Simulation summary

[DFT (PBEsol)] Hf2NbN3 (P-3m1): V/N = 11 Å3/atom
[PET-OMat-S (machine-learned potential)] CoPtPdNi (Pmmm): V/N = 13 Å3/atom
[MACE-MPA-0 (machine-learned potential)] Co-Ni-Cu compound CoNi6Cu (P4/mmm), -0.8% uniaxial strain along [001]: V/N = 11 Å3/atom
[DFT (LDA)] BaGeCO (P3m1): V/N = 17 Å3/atom
[PET-OMAD-S (machine-learned potential)] W3Mo5N8 (P-3m1) (remark: doubtful: the cells may differ in a second way, such as a distortion that only some of them made, so their differences needn't come from the stated change): V/N = 10 Å3/atom
[SevenNet-l3i5+D3(BJ) (machine-learned potential)] La2ScAlO6 (R-3), +1.6% biaxial strain in the (0001) plane: V/N = 12 Å3/atom
[PET-OMat-S (machine-learned potential)] delta-WN: V/N = 10 Å3/atom [experimental value: volume 10.23 Å³/atom (diffraction)]
[PBE+D3(BJ)] VSSe (P3m1): V/N = 17 Å3/atom
[PET-OMat-S (machine-learned potential)] In2NAs (P3m1), -1.5% biaxial strain in the (0001) plane: V/N = 22 Å3/atom
[DFT (PBEsol)] AlBN2 (R3m), at 10 GPa: V/N = 8 Å3/atom
[DFT (r2SCAN)] potassium mercury chloride (KHgCl3) (Pm-3m), at 1 GPa: V/N = 29 Å3/atom
[PET-MAD-S 1.6+D3(BJ) (machine-learned potential)] YTaO4 (P-4m2): V/N = 11 Å3/atom [experimental value: YTaO4 (P2/c): volume 12.25 Å³/atom (diffraction)]